Calculated properties

* MgGeO3 [P1], V_{O}^× center (site 3 of 6), 30-atom cell, μ_i = μ_i(pure element): SevenNet-0 (machine-learned potential) formation energy E_f 3.67 eV
* LiC [Immm], V_{Li}^× center, simulation box of 32 atoms: PBE net spin magnetic moment per cell 0.999 Bohr magnetons, maximum local spin moment 0.080 Bohr magnetons
* Sr3ZrHf2O9 [Cmmm]: PBEsol electron effective mass m* 0.48 mₑ
* rhombohedral perovskite CsGeBr3(11-20) slab, film thickness 8.0 Å: PBE+D3 valence band maximum below the vacuum level 5.80 eV
* Sb2Se2Te [R3m], sheet, 3 layers: r2SCAN+D4 (remark: doubtful) electron affinity (EA) 4.14 eV
* ZrTi2C(11-20) slab [P6_3/mmc], film thickness 4.5 Å: PBEsol vacuum work function 3.37 eV
* rock-salt InN [Fm-3m], Pb_{In} center, 1 of 16 replaced: PBEsol ΔE_sub 1.73 eV
* Al4Se3S [P3m1], Sn substituting for Al (site 2 of 4), 1 in 16: r2SCAN+D3(BJ)-ATM (remark: doubtful) net spin magnetic moment per cell 0.111 Bohr magnetons, maximum local spin moment 0.005 Bohr magnetons
* B2 NiAl(110) slab, film thickness 10.1 Å: RPBE DOS near E_F (about ±0.2 eV) 0.509 states/eV per atom
* W2S3Te [P3m1]: HSE06@PBE calculated maximum gap around the Fermi energy 0.984 eV, calculated HOMO-LUMO gap 0.984 eV
* GaAlPSb [R3m], C_{P} center, 1 of 7 replaced: r2SCAN DOS near E_F (about ±0.4 eV) 0.112 states/eV per atom
* InGa2P3 [Imm2], (010) surface, 5.9 Å film: HSE06@PBE valence band maximum below the vacuum level 5.76 eV
* rock-salt AlAs [Fm-3m]: PET-OMat-S (machine-learned potential) mean atomic volume 18.7 Å3/atom [experiment: AlAs (F-43m): volume 22.67 Å³/atom (diffraction)]
* beta-MoB2 [R-3m], (11-20) surface, 4.5 Å film: PBEsol DOS near E_F (about ±0.2 eV) 0.336 states/eV per atom
* Ti4Cu2O [F-43m], Li_{Cu} center (6-fold site), 1 of 8 replaced: PW91 DOS near E_F (about ±0.4 eV) 1.018 states/eV per atom
* InS [P6_3/mmc], freestanding sheet, 2-layer: r2SCAN calculated band gap 1.87 eV [experiment: bulk InS (Pnnm): band gap 1.9 eV (single crystal, 300 K, optical measurements)]
* In3Al2As2Sb3(100) slab [Imm2], film thickness 8.9 Å: PBE E_surf 0.43 J m-2
* MoSeS, sheet: r2SCAN (remark: doubtful) valence band maximum below the vacuum level 5.91 eV
* Sr2LaTaAs4(100) slab [C2/m], film thickness 14.3 Å: PBE vacuum work function 1.78 eV
* Mo4SSe7 [Cm], freestanding sheet, 2-layer: PBEsol (remark: doubtful) electron affinity (EA) 3.96 eV
* InAlSe2, freestanding sheet: PBEsol ΔH_f -0.56 eV/atom
* PbSi2Ge3 [Pmn2_1]: r2SCAN mean atomic volume 24.3 Å3/atom
* SrAg4Sb2(10-10) slab [R-3m], film thickness 4.1 Å: SevenNet-0 (machine-learned potential) E_surf 0.65 J m-2
* Mg3Au [P6_3/mmc], Ga_{Au} center, 1 of 8 replaced: PBE unit cell dimension a 4.714 Å, lattice parameter c 8.527 Å, average nearest-neighbor distance at the 11-coordinate dopant site 2.976 Å, change in cell volume per atom 0.312 %